Compound  Symmetry  Case  lab value  Theory  Volume [Å³ per atom]
GaCu3Pd4  Fmmm, #69  -  -  DFT-PBEsol  13.2
Co5WSi4  P4/mmm  -  -  PET-OMat-S (machine-learned potential)  11.2
MnIr  P4/mmm, #123  +0.5% isotropic strain within the (001) plane  unstrained MnIr (P4/mmm): volume 13.53 Å³/atom (diffraction)  PET-OMat-S (machine-learned potential)  13.4
SnSe2  R-3m, #166  -  SnSe2 (P-3m1): volume 25.73 Å³/atom (diffraction)  r2SCAN+D3(BJ)  26.7